Relaxed structures from a DFT study of Cr on Ce's site in CeO2 (Fm-3m)

They can include metastable forms and reference structures, such as a clean host or a free molecule. Learned potentials proposed many of the starting structures, and made any amorphous part.

A periodic cell (Ce19CrO40, charge +2), relaxed in r2SCAN:
60
Lattice="-2.7188 5.4377 8.1565 8.1565 5.4377 2.7188 -8.1565 5.4377 -2.7188" pbc="T T T"
O -7.181 6.389 -1.757
O -4.251 6.785 -1.35
Ce -2.796 8.083 -0.088
Ce -5.424 5.344 0.035
Ce -0.001 5.439 0
Ce -2.704 2.747 0.092
O -0.968 9.919 0.975
O -6.808 6.834 1.211
O 1.304 3.857 1.339
O -4.079 4.056 1.349
O 3.978 4.079 1.337
O -1.341 7.018 1.302
O -3.934 9.477 1.347
O -1.365 4.265 1.426
O 1.425 6.61 1.369
O -4.1 6.761 1.415
O 1.612 9.242 1.568
Ce 2.757 5.38 2.729
Cr 8.154 5.437 2.718
Ce 0.09 8.129 2.708
Ce -5.439 8.157 2.72
Ce -2.752 10.966 2.731
Ce -0.088 2.794 2.798
Ce -2.725 5.496 2.755
O -1.367 9.529 3.908
O -1.336 6.798 3.978
O 1.416 4.115 4.102
O 1.352 6.821 4.081
O 4.009 6.762 4.073
O -6.943 9.481 4.094
O -4.135 9.553 4.057
O -4.064 12.257 4.08
O -4.063 6.835 4.222
O 1.354 9.551 4.152
O -1.383 12.238 4.179
O -1.347 4.091 4.251
O 6.591 7.071 4.333
O -9.911 9.921 4.459
Ce 0.037 5.533 5.425
Ce -2.63 8.232 5.361
Ce 2.722 8.156 5.441
Ce -5.473 10.816 5.433
Ce 0.009 10.938 5.401
Ce -2.806 13.57 5.451
O -1.149 7.073 6.545
O 4.088 9.552 6.728
O -1.349 9.704 6.734
O 1.382 12.202 6.743
O 1.434 6.762 6.807
O -4.018 9.297 6.819
O -6.695 9.515 6.822
O 1.362 9.496 6.807
O -4.142 12.052 6.789
O -1.379 12.458 6.856
O -3.697 6.393 7.19
Ce -0.008 8.186 8.066
Ce 2.708 10.786 8.122
Ce 0.078 13.521 8.248
O 3.827 9.243 9.309
O 1.531 12.225 9.507

A periodic cell (Ce19CrO40, atomic moments summing to 1.8 μB), relaxed in r2SCAN with forces of up to 0.24 eV/Å left:
60
Lattice="-2.7188 5.4377 8.1565 8.1565 5.4377 2.7188 -8.1565 5.4377 -2.7188" pbc="T T T"
O -6.851 6.765 -1.464
O -4.095 6.825 -1.353
Ce -2.683 2.665 0.003
Ce -5.434 5.414 -0.021
Ce 0.004 5.429 0.009
Ce -2.7 8.166 0.013
Cr 0.179 0.332 0.064
O -4.074 4.048 1.316
O -6.791 6.811 1.313
O 1.384 6.855 1.346
O -1.35 9.533 1.282
O 1.307 9.66 1.32
O -1.377 4.051 1.372
O 1.338 4.093 1.367
O 4.003 4.119 1.391
O -4.078 6.775 1.397
O -1.337 6.789 1.395
O -4.081 9.507 1.376
Ce -0.002 2.727 2.728
Ce -2.726 5.434 2.718
Ce 2.716 5.456 2.739
Ce -5.442 8.154 2.724
Ce -0.003 8.223 2.667
Ce -2.668 10.831 2.679
O 7.013 6.719 3.989
O -1.368 12.235 4.039
O -1.356 4.08 4.107
O 1.356 4.089 4.091
O -1.36 6.809 4.146
O 1.381 6.814 4.064
O 4.163 6.782 4.085
O -6.853 9.524 4.074
O -4.089 9.515 4.087
O -1.359 9.515 4.053
O 1.362 9.531 4.071
O -4.106 12.238 4.089
O -4.09 6.81 4.16
O -9.686 9.669 4.162
Ce 2.728 8.153 5.42
Ce -5.442 10.87 5.433
Ce 0.009 10.904 5.43
Ce -0.048 5.431 5.467
Ce -2.715 8.128 5.457
Ce -2.757 13.613 5.457
O 4.094 9.538 6.72
O 1.32 6.807 6.783
O -4.078 9.385 6.799
O -6.802 9.524 6.781
O -1.346 9.53 6.777
O 1.378 9.52 6.804
O -4.069 12.1 6.832
O 1.34 12.247 6.771
O -1.364 12.284 6.785
O -3.852 6.525 6.977
O -1.418 6.784 6.968
Ce -0.057 13.667 8.15
Ce 0.018 8.19 8.163
Ce 2.731 10.833 8.181
O 3.865 9.28 9.323
O 1.432 12.259 9.508

A periodic cell (Ce19CrO40, charge -2), relaxed in r2SCAN with forces of up to 0.28 eV/Å left:
60
Lattice="-2.7188 5.4377 8.1565 8.1565 5.4377 2.7188 -8.1565 5.4377 -2.7188" pbc="T T T"
Cr -7.713 5.889 -2.27
O -4.144 4.059 -1.363
O -6.67 6.962 -1.241
Ce -2.73 2.699 -0.076
Ce -0.007 5.424 0.006
Ce -5.399 5.457 0.024
Ce -2.673 8.194 -0.015
O 1.148 9.874 1.142
O -1.379 3.951 1.334
O -4.084 4.091 1.344
O -4.07 6.816 1.337
O -4.154 9.545 1.349
O 4.062 4.089 1.359
O 1.35 4.19 1.373
O -1.344 6.681 1.397
O -6.797 6.78 1.4
O 4.011 6.78 1.355
O 1.331 6.965 1.351
O -1.529 9.315 1.519
Ce -2.724 5.413 2.708
Ce 2.714 5.471 2.717
Ce -5.435 8.151 2.717
Ce -0.064 8.158 2.735
Ce -2.711 10.804 2.709
Ce -0.01 2.761 2.758
O 7.128 6.554 3.87
O -9.365 9.306 3.899
O -1.381 4.12 4.025
O -4.065 6.766 4.013
O 1.364 9.491 3.997
O -1.387 12.257 4.011
O 1.318 4.065 4.104
O 1.387 6.773 4.074
O 4.196 6.811 4.083
O -6.739 9.544 4.089
O -4.053 9.484 4.074
O -1.355 9.541 4.137
O -4.128 12.207 4.082
O -1.341 6.823 4.191
Ce 2.72 8.144 5.419
Ce -5.447 10.891 5.437
Ce 0.002 10.865 5.425
Ce -0.016 5.387 5.467
Ce -2.772 8.133 5.457
Ce -2.744 13.611 5.459
O -4.24 6.939 6.632
O 1.279 6.819 6.784
O -1.364 9.397 6.813
O 1.375 9.533 6.764
O 4.08 9.494 6.756
O -4.1 9.566 6.789
O -1.363 12.112 6.786
O -6.738 12.239 6.782
O -4.05 12.23 6.82
O 1.356 12.259 6.802
O -1.57 6.556 7.126
Ce -0.018 13.591 8.09
Ce 0.049 8.209 8.162
Ce 2.754 10.865 8.177
O 4.024 9.46 9.441

A periodic cell (Ce19CrO40, charge -2, atomic moments summing to 3.7 μB), relaxed in r2SCAN with forces of up to 0.14 eV/Å left:
60
Lattice="-2.7188 5.4377 8.1565 8.1565 5.4377 2.7188 -8.1565 5.4377 -2.7188" pbc="T T T"
Cr -7.764 5.833 -2.329
O -4.152 4.065 -1.361
O -6.714 6.911 -1.284
Ce -2.73 2.699 -0.074
Ce -0.001 5.423 0.002
Ce -5.392 5.456 0.033
Ce -2.677 8.197 -0.014
O 1.16 9.854 1.169
O -1.368 3.948 1.346
O -4.072 4.099 1.344
O -4.064 6.814 1.338
O 1.333 6.949 1.349
O -4.149 9.542 1.344
O 4.069 4.094 1.358
O 1.358 4.165 1.388
O -1.352 6.679 1.394
O -6.79 6.787 1.378
O 4.011 6.781 1.351
O -1.523 9.32 1.51
Ce -2.725 5.414 2.714
Ce 2.718 5.474 2.724
Ce -5.432 8.155 2.716
Ce -0.06 8.154 2.74
Ce -2.711 10.813 2.714
Ce -0.005 2.757 2.762
O 7.111 6.571 3.892
O -9.382 9.329 3.917
O -1.375 4.113 4.022
O -4.067 6.765 4.016
O 1.376 9.499 3.99
O -1.377 12.265 4.003
O 1.32 4.061 4.099
O 1.386 6.77 4.074
O 4.198 6.814 4.074
O -6.741 9.539 4.087
O -4.055 9.487 4.074
O -1.357 9.533 4.138
O -4.121 12.211 4.085
O -1.35 6.816 4.185
Ce 2.724 8.145 5.42
Ce -5.448 10.898 5.431
Ce 0.001 10.863 5.424
Ce -0.013 5.389 5.463
Ce -2.774 8.136 5.46
Ce -2.742 13.611 5.458
O -4.234 6.926 6.65
O 1.276 6.823 6.787
O -1.358 9.403 6.819
O 1.376 9.536 6.773
O 4.088 9.501 6.769
O -4.107 9.57 6.795
O -1.366 12.125 6.781
O -6.759 12.245 6.794
O -4.059 12.244 6.822
O 1.361 12.26 6.797
O -1.55 6.584 7.105
Ce -0.021 13.591 8.086
Ce 0.049 8.209 8.159
Ce 2.757 10.87 8.178
O 4.038 9.478 9.464

A periodic cell (Ce19CrO40, charge +1, atomic moments summing to 0.9 μB), relaxed in r2SCAN with forces of up to 0.35 eV/Å left:
60
Lattice="-2.7188 5.4377 8.1565 8.1565 5.4377 2.7188 -8.1565 5.4377 -2.7188" pbc="T T T"
O -6.831 6.692 -1.535
Ce -2.674 2.691 -0.003
Ce -5.402 5.378 -0.002
Ce -2.699 8.127 0.001
O -4.068 4.051 1.299
O -1.324 6.707 1.343
O 1.404 6.679 1.317
O -6.794 6.829 1.296
O -4.122 9.491 1.35
O -1.369 3.995 1.447
O 1.348 3.989 1.37
O 4.022 4.111 1.375
O -4.074 6.768 1.39
O -1.471 9.347 1.455
O 1.616 9.276 1.602
Ce -2.685 10.804 2.649
Ce 0.009 2.705 2.728
Ce -2.71 5.442 2.721
Ce 2.743 5.407 2.714
Ce -5.455 8.142 2.705
Ce 0.012 8.177 2.684
O 7.022 6.666 3.863
O -1.389 12.244 3.965
O 1.349 4.108 4.074
O -4.062 6.81 4.097
O -1.328 6.824 4.078
O 1.404 6.809 4.053
O 4.183 6.778 4.069
O -7.024 9.525 4.068
O -4.146 9.511 4.054
O -1.37 9.549 4.098
O -4.115 12.217 4.063
O 1.345 9.564 4.162
O -1.352 4.1 4.313
Ce 0.068 5.518 5.361
Ce -2.724 8.217 5.371
Ce 2.735 8.169 5.402
Ce -5.464 10.867 5.428
Ce 0.006 10.916 5.428
Ce -2.838 13.517 5.374
O 4.106 9.52 6.68
O -3.884 6.685 6.835
O 1.339 6.806 6.759
O -1.399 6.938 6.836
O -4.027 9.423 6.804
O -6.68 9.511 6.767
O 1.399 9.512 6.82
O -1.313 9.64 6.793
O -4.069 12.096 6.786
O -6.809 12.241 6.789
O 1.379 12.221 6.785
O -1.35 12.468 6.761
O -2.169 15.501 7.625
Cr -2.551 6.116 8.004
Ce 2.748 10.82 8.136
Ce 0.065 8.217 8.167
Ce -2.705 10.853 8.158
Ce 0.064 13.531 8.261
O 3.846 9.259 9.265
O 1.448 12.239 9.511

A periodic cell (Ce19CrO40, charge +1, atomic moments summing to 0.9 μB), relaxed in r2SCAN:
60
Lattice="-2.7188 5.4377 8.1565 8.1565 5.4377 2.7188 -8.1565 5.4377 -2.7188" pbc="T T T"
Cr -8.149 5.443 -2.713
O -7.107 6.408 -1.712
O -4.21 6.807 -1.343
Ce -2.766 8.117 -0.068
Ce -5.432 5.367 0.012
Ce 0.005 5.443 0.004
Ce -2.699 2.735 0.072
O -1.024 9.918 1.018
O -6.795 6.84 1.235
O -4.078 4.057 1.339
O -1.343 6.999 1.318
O 1.317 3.888 1.352
O 3.988 4.097 1.361
O -1.358 4.252 1.408
O 1.408 6.636 1.367
O -4.092 6.772 1.413
O -3.946 9.487 1.361
O 1.603 9.249 1.574
Ce 2.741 5.397 2.732
Ce -2.724 5.49 2.739
Ce -5.433 8.164 2.723
Ce 0.071 8.151 2.708
Ce -2.722 10.959 2.725
Ce -0.066 2.771 2.775
O -1.367 9.518 3.942
O -1.352 6.792 3.988
O 1.412 4.116 4.1
O 1.34 6.832 4.085
O 4.012 6.761 4.073
O -6.92 9.487 4.085
O -4.123 9.553 4.064
O -4.047 12.27 4.08
O -1.341 4.08 4.22
O -4.07 6.84 4.211
O 1.352 9.563 4.154
O -1.357 12.229 4.177
O 6.595 7.075 4.326
O -9.842 9.918 4.428
Ce 0.013 5.522 5.44
Ce -2.643 8.211 5.387
Ce 2.724 8.162 5.442
Ce -5.45 10.835 5.432
Ce 0.015 10.928 5.425
Ce -2.779 13.59 5.457
O -1.15 7.076 6.556
O 4.095 9.564 6.729
O 1.436 6.761 6.811
O -4.026 9.324 6.812
O -6.698 9.534 6.803
O 1.368 9.495 6.825
O -1.352 9.69 6.756
O -4.115 12.072 6.798
O 1.383 12.209 6.752
O -1.366 12.436 6.847
O -3.754 6.404 7.161
Ce -0.011 8.172 8.092
Ce 2.722 10.805 8.152
Ce 0.056 13.555 8.233
O 3.841 9.247 9.306
O 1.501 12.244 9.508

A periodic cell (Ce19CrO40, atomic moments summing to 1.8 μB), relaxed in r2SCAN:
60
Lattice="-2.7188 5.4377 8.1565 8.1565 5.4377 2.7188 -8.1565 5.4377 -2.7188" pbc="T T T"
O -6.977 6.553 -1.665
O -4.147 6.805 -1.323
Ce -5.429 5.356 0.009
Ce 0.016 5.408 0.021
Ce -2.688 8.154 0.042
Ce -2.69 2.685 0.074
O -4.069 4.035 1.347
O -6.782 6.801 1.252
O 1.354 3.926 1.39
O -1.352 4.114 1.396
O 4.036 4.102 1.387
O 1.417 6.665 1.355
O -4.067 6.754 1.432
O -1.322 6.777 1.352
O -4.107 9.476 1.37
O -1.408 9.456 1.419
O 1.537 9.304 1.535
Ce -0.066 2.688 2.745
Ce -2.711 5.441 2.742
Ce 2.721 5.396 2.741
Ce -5.444 8.132 2.727
Ce -0.002 8.175 2.691
Ce -2.691 10.854 2.7
O 1.351 4.074 4.102
O -1.368 6.791 4.058
O 1.345 6.793 4.085
O 4.028 6.753 4.074
O -6.867 9.477 4.083
O -4.1 9.513 4.082
O -1.352 9.512 4.111
O -4.072 12.244 4.097
O -1.349 4.051 4.164
O -4.083 6.811 4.184
O 6.652 6.922 4.25
O 1.363 9.537 4.159
O -1.347 12.206 4.16
O -9.697 9.846 4.287
Ce 0.044 5.441 5.402
Ce 2.724 8.136 5.443
Ce -2.7 8.198 5.402
Ce -5.437 10.853 5.451
Ce 0.012 10.892 5.455
Ce -2.775 13.57 5.467
O -1.27 6.899 6.727
O 1.388 6.764 6.809
O -4.047 9.379 6.805
O -6.726 9.528 6.803
O 4.099 9.53 6.755
O -1.327 9.591 6.821
O -4.079 12.098 6.814
O 1.371 12.194 6.776
O -1.356 12.379 6.841
O 1.391 9.482 6.854
O -3.749 6.561 7.005
Cr -2.315 5.815 7.779
Ce 0.053 8.183 8.18
Ce 2.753 10.803 8.184
Ce 0.035 13.568 8.235
O 3.922 9.301 9.383
O 1.495 12.244 9.514

A periodic cell (Ce19CrO40, charge +1, atomic moments summing to 0.9 μB), relaxed in r2SCAN with forces of up to 0.31 eV/Å left:
60
Lattice="-2.7188 5.4377 8.1565 8.1565 5.4377 2.7188 -8.1565 5.4377 -2.7188" pbc="T T T"
O -7.091 6.492 -1.696
O -4.195 6.804 -1.33
Ce -5.399 5.331 0.04
Ce 0.016 5.405 0.023
Ce -2.689 8.147 0.043
Ce -2.682 2.692 0.093
O -6.789 6.803 1.227
O 1.365 3.888 1.383
O -4.061 4.032 1.355
O -1.345 4.132 1.413
O 4.039 4.107 1.378
O 1.431 6.646 1.353
O -4.065 6.746 1.441
O -1.315 6.786 1.355
O -4.109 9.467 1.366
O -1.413 9.454 1.414
O 1.568 9.292 1.543
Ce 2.734 5.396 2.739
Ce -5.446 8.125 2.721
Ce 0.003 8.184 2.683
Ce -2.696 10.858 2.687
Ce -0.092 2.72 2.772
Ce -2.703 5.449 2.754
O 1.353 4.084 4.1
O -1.356 6.804 4.071
O 1.353 6.791 4.079
O 4.027 6.751 4.067
O -6.914 9.483 4.081
O -4.12 9.511 4.075
O -1.36 9.526 4.102
O -4.088 12.23 4.092
O -1.342 4.066 4.207
O -4.072 6.817 4.195
O 1.367 9.538 4.165
O -1.357 12.214 4.169
O 6.635 6.953 4.279
O -9.806 9.882 4.346
Ce 0.088 5.456 5.361
Ce 2.731 8.131 5.442
Ce -2.711 8.233 5.371
Ce 0.012 10.9 5.446
Ce -2.809 13.535 5.445
Ce -5.455 10.849 5.451
O -1.264 6.906 6.728
O 4.105 9.529 6.745
O 1.377 6.771 6.802
O -4.033 9.358 6.805
O -6.703 9.518 6.814
O -1.315 9.594 6.812
O -4.097 12.074 6.813
O 1.379 12.194 6.769
O -1.363 12.404 6.848
O 1.401 9.487 6.853
O -3.706 6.519 7.041
Cr -2.235 5.866 7.733
Ce 0.096 8.233 8.177
Ce 2.766 10.795 8.17
Ce 0.065 13.531 8.26
O 3.897 9.268 9.355
O 1.526 12.236 9.514

A periodic cell (Ce38CrO78, charge +2), relaxed in r2SCAN:
117
Lattice="-8.1565 5.4377 8.1565 -8.1565 -8.1565 5.4377 8.1565 5.4377 8.1565" pbc="T T T"
O -0.961 -0.961 0.964
Ce -2.761 0.104 2.764
O -1.351 -1.34 3.933
O 1.336 1.35 3.899
O -4.045 -4.037 4.027
O -4.081 -1.303 4.085
O -4.104 1.408 4.111
O -1.385 1.387 4.189
Ce -5.391 -5.383 5.33
Ce -2.702 -2.696 5.414
Ce -0.008 0.004 5.421
Ce 2.677 2.702 5.38
Ce -5.449 0.02 5.452
Ce -2.76 2.748 5.481
O -7.193 -7.185 6.396
O -4.07 -4.064 6.738
O 1.352 1.362 6.712
O -6.798 -4.214 6.775
O -6.789 -1.355 6.793
O -4.075 -1.357 6.792
O -1.36 -1.357 6.79
O -4.071 1.351 6.845
O -1.365 1.361 6.839
O -6.798 1.501 6.806
O -4.256 4.092 6.816
O -1.448 4.088 6.798
O 1.286 4.082 6.784
O 3.954 4.07 6.763
O -7.193 4.474 7.187
Ce -5.447 -2.734 8.131
Ce -0.004 2.73 8.134
Ce -8.253 -5.391 8.191
Ce -8.142 0.015 8.153
Ce -2.701 -0.017 8.169
Ce -5.391 2.671 8.251
O -6.827 -4.084 9.505
O -4.104 -4.12 9.471
O -9.535 -4.042 9.521
O -6.784 -1.404 9.509
O -4.082 -1.409 9.501
O -9.503 -1.277 9.509
O -6.766 1.246 9.535
O -1.324 1.358 9.52
O 1.386 1.373 9.476
O -9.485 1.537 9.497
O -3.949 4.053 9.523
O -1.28 4.075 9.509
O 1.452 4.087 9.505
O 4.261 4.107 9.499
O -1.352 -1.372 9.648
O -4.045 1.324 9.555
O -6.551 3.839 9.736
Ce -2.76 -2.817 10.818
Ce 0.102 0.045 10.825
Ce -10.826 0.055 10.847
Ce 2.765 2.771 10.846
Ce -8.146 -2.699 10.877
Ce -5.392 -0.045 10.895
Ce -8.054 2.682 10.914
Ce -2.671 2.67 10.89
Ce -5.393 5.342 10.903
Ce 0.011 5.426 10.862
O -6.704 -1.361 12.236
O -3.895 -1.381 12.239
O -12.104 -1.326 12.216
O -9.437 -1.349 12.229
O -1.329 1.19 12.242
O -9.481 1.368 12.219
O 1.39 1.479 12.204
O -4.068 4.036 12.231
O -1.347 4.003 12.229
O 1.371 4.129 12.23
O -4.088 6.752 12.207
O -1.379 6.767 12.219
O 1.33 6.81 12.235
O -4.063 1.341 12.279
O -6.771 1.352 12.261
O -6.793 4.077 12.317
O -0.962 -1.752 12.62
Ce -0.096 8.116 13.548
Ce -10.884 -2.715 13.587
Ce -5.425 -2.715 13.588
Cr 0.001 -2.715 13.589
Ce -8.16 -0.003 13.605
Ce -5.437 2.711 13.625
Ce 0.015 2.712 13.587
Ce -2.715 5.404 13.577
Ce -2.758 0.039 13.688
O -1.599 9.292 14.705
O -12.412 -1.366 14.921
O -9.605 -1.362 14.941
O -9.522 1.364 14.9
O -6.805 4.081 14.947
O -4.075 4.081 14.948
O -1.345 4.082 14.947
O -1.359 6.711 14.942
O -4.083 6.798 14.902
O -6.87 -1.356 14.954
O -4.203 -1.343 14.977
O -6.805 1.363 15.027
O -4.083 1.366 14.993
O -1.358 1.453 14.954
O -1.6 -1.129 15.191
Ce -2.757 8.125 16.207
Ce -10.916 -0.021 16.258
Ce -8.165 2.72 16.317
Ce -2.713 2.76 16.319
Ce -5.436 5.452 16.27
Ce -5.48 0.024 16.358
O -9.541 1.337 17.55
O -6.792 4.086 17.578
O -4.063 6.823 17.617
O -4.088 1.413 17.688
O -4.068 4.127 17.664
O -6.82 1.374 17.838
Ce -5.392 2.821 18.992
O -6.551 4.325 20.158

A periodic cell (Ce38CrO78, atomic moments summing to 1.8 μB), relaxed in r2SCAN:
117
Lattice="-8.1565 5.4377 8.1565 -8.1565 -8.1565 5.4377 8.1565 5.4377 8.1565" pbc="T T T"
O -1.414 -1.404 1.422
Ce -2.694 -0.004 2.695
O 1.36 1.372 3.942
O -4.071 -4.058 4.082
O -4.082 -1.343 4.083
O -1.352 -1.343 4.12
O -4.092 1.384 4.091
O -1.352 1.365 4.146
Ce -5.392 -5.375 5.42
Ce -2.707 -2.691 5.439
Ce -5.436 0.03 5.437
Ce -0.004 0.01 5.441
Ce -2.736 2.717 5.446
Ce 2.711 2.722 5.413
O -6.996 -6.979 6.471
O 1.361 1.375 6.746
O -6.778 -4.132 6.793
O -4.067 -4.054 6.793
O -6.793 -1.339 6.791
O -4.08 -1.342 6.799
O -1.359 -1.347 6.847
O -4.078 1.361 6.822
O -1.368 1.371 6.824
O -6.79 1.495 6.792
O -4.173 4.083 6.784
O -1.412 4.093 6.791
O 1.312 4.087 6.789
O 4.001 4.106 6.787
O -6.998 4.422 6.995
Ce -0.013 2.746 8.142
Ce -8.22 -5.441 8.15
Ce -5.443 -2.709 8.162
Ce -8.153 0.009 8.157
Ce -2.729 0.004 8.17
Ce -5.449 2.731 8.221
O -9.523 -4.082 9.501
O -6.805 -4.072 9.514
O -4.076 -4.089 9.509
O -9.51 -1.36 9.512
O -6.794 -1.379 9.515
O -4.087 -1.37 9.512
O -9.503 1.343 9.504
O -6.79 1.298 9.505
O -4.077 1.372 9.542
O -1.356 1.384 9.515
O 1.357 1.383 9.486
O -4.019 4.097 9.503
O -1.345 4.097 9.509
O 1.355 4.096 9.513
O 4.055 4.099 9.504
O -1.365 -1.331 9.606
O -6.648 3.924 9.675
Ce 0.015 0.059 10.828
Ce -2.717 -2.772 10.886
Ce -8.155 -2.715 10.865
Ce -10.853 0.023 10.866
Ce -5.42 0.002 10.886
Ce -2.712 2.718 10.888
Ce -8.166 2.753 10.852
Ce 2.73 2.757 10.866
Ce -5.448 5.383 10.87
Ce -0.007 5.448 10.87
O -12.196 -1.341 12.223
O -9.483 -1.348 12.233
O -6.749 -1.345 12.23
O -3.942 -1.347 12.23
O -1.356 1.29 12.219
O -9.522 1.372 12.228
O -6.79 1.369 12.247
O 1.369 1.41 12.217
O -4.084 4.069 12.22
O -1.358 4.058 12.234
O 1.359 4.108 12.234
O -4.083 6.784 12.23
O -1.375 6.81 12.236
O 1.341 6.806 12.231
O -4.077 1.365 12.259
O -6.799 4.107 12.298
O -1.031 -1.543 12.429
Ce -10.884 -2.704 13.587
Ce -5.444 -2.71 13.592
Ce -8.161 0.022 13.59
Ce -5.443 2.721 13.6
Ce 0.008 2.73 13.586
Ce -2.724 5.446 13.597
Ce -0.065 8.169 13.603
Ce -2.717 0 13.657
O -1.524 9.368 14.802
O -4.156 -1.351 14.944
O -12.325 -1.33 14.949
O -9.569 -1.348 14.949
O -9.509 1.373 14.932
O -1.341 1.42 14.935
O -4.077 4.09 14.945
O -1.354 4.081 14.946
O -4.078 6.811 14.942
O -6.846 -1.345 14.954
O -6.796 1.372 14.991
O -4.067 1.36 14.969
O -6.796 4.088 14.971
O -1.341 6.749 14.953
O -1.527 -1.202 15.115
Ce -10.889 0.001 16.3
Ce -5.452 0 16.325
Ce -8.152 2.735 16.323
Ce -2.708 2.736 16.305
Ce -5.427 5.464 16.294
Ce -2.695 8.194 16.324
O -9.511 1.378 17.612
O -4.075 1.383 17.669
O -6.789 4.101 17.651
O -4.069 4.096 17.658
O -4.078 6.811 17.68
O -6.787 1.368 17.76
Ce -5.392 2.746 18.985
O -6.701 4.19 20.3
Cr -7.764 3.128 21.357

A periodic cell (Ce38CrO78, charge -2), relaxed in r2SCAN:
117
Lattice="-8.1565 5.4377 8.1565 -8.1565 -8.1565 5.4377 8.1565 5.4377 8.1565" pbc="T T T"
O -1.539 -1.534 1.517
Ce -2.718 -0.064 2.716
O -1.361 1.378 4.003
O -4.062 -4.063 4.088
O -4.068 -1.371 4.073
O -1.337 -1.336 4.135
O -4.078 1.34 4.077
O 1.372 1.381 4.138
Ce -2.703 -2.703 5.449
Ce -5.44 0.001 5.432
Ce 0.013 0.014 5.441
Ce -2.708 2.71 5.429
Ce -5.374 -5.375 5.455
Ce 2.734 2.733 5.471
Cr -7.699 -7.698 5.897
O -9.16 -7.013 6.588
O -6.635 3.909 6.626
O -4.059 -4.053 6.813
O -6.783 -4.031 6.812
O -6.791 -1.366 6.8
O -4.074 -1.342 6.801
O -1.352 -1.347 6.794
O -6.798 1.296 6.815
O -4.08 1.376 6.781
O -1.353 1.366 6.77
O 1.364 1.367 6.826
O -4.008 4.094 6.807
O -1.338 4.088 6.81
O 1.362 4.086 6.812
O 4.058 4.094 6.814
O -6.655 -6.661 6.937
Ce -5.439 2.724 8.094
Ce -8.136 -5.373 8.219
Ce -5.422 -2.693 8.174
Ce -8.155 -0.001 8.16
Ce -2.718 0.002 8.157
Ce -0.002 2.731 8.161
O -7.014 4.432 9.308
O -9.513 -4.066 9.54
O -4.072 -4.079 9.526
O -6.789 -4.035 9.54
O -9.519 -1.384 9.521
O -1.338 -1.357 9.457
O -6.788 -1.299 9.525
O -4.072 -1.344 9.523
O -9.504 1.288 9.513
O -4.076 1.362 9.496
O -1.372 1.363 9.518
O 1.348 1.371 9.516
O -6.795 1.504 9.521
O -4.165 4.081 9.535
O -1.408 4.088 9.523
O 1.313 4.085 9.527
O 3.996 4.091 9.515
Ce -8.165 -2.697 10.899
Ce -2.689 -2.724 10.907
Ce -10.886 -0.006 10.865
Ce -5.443 0.032 10.87
Ce -0.062 -0.001 10.879
Ce -8.217 2.727 10.87
Ce -2.728 2.735 10.868
Ce 2.706 2.709 10.868
Ce 0.002 5.445 10.89
Ce -5.377 5.458 10.943
O -1.53 -1.198 12.072
O -12.321 -1.344 12.227
O -9.562 -1.345 12.243
O -6.84 -1.35 12.238
O 1.371 1.276 12.232
O -9.519 1.377 12.227
O -6.8 1.36 12.232
O -4.074 1.368 12.216
O -1.351 1.429 12.244
O 1.368 4.048 12.241
O -6.777 4.078 12.178
O -1.346 4.107 12.24
O -1.358 6.81 12.242
O 1.367 6.791 12.237
O -4.159 -1.349 12.251
O -4.053 4.083 12.258
O -4.06 6.804 12.257
Ce -2.718 -0.003 13.529
Ce -10.879 -2.706 13.602
Ce -5.44 -2.713 13.596
Ce -8.148 0.014 13.592
Ce -5.439 2.718 13.595
Ce 0.011 2.712 13.603
Ce -2.7 5.439 13.617
Ce -0.004 8.185 13.623
O -9.502 1.368 14.945
O -6.791 1.364 14.926
O -4.087 1.37 14.937
O -1.422 9.443 14.888
O -9.468 -1.352 14.961
O -6.737 -1.35 14.959
O -3.936 -1.351 14.96
O -12.168 -1.345 14.965
O -1.367 1.272 14.971
O -1.352 4.032 14.959
O -6.786 4.089 14.969
O -4.074 4.082 14.963
O -4.075 6.801 14.964
O -1.349 6.758 14.967
Ce -10.847 0.016 16.329
Ce -5.415 -0.006 16.308
Ce -8.148 2.724 16.315
Ce -2.725 2.71 16.308
Ce -5.431 5.443 16.338
Ce -2.69 8.184 16.305
O -9.499 1.375 17.648
O -6.79 1.374 17.599
O -4.073 1.337 17.675
O -4.069 4.06 17.663
O -4.085 6.79 17.689
O -6.784 4.091 17.803
Ce -5.44 2.655 19.035
O -7.01 3.861 20.743
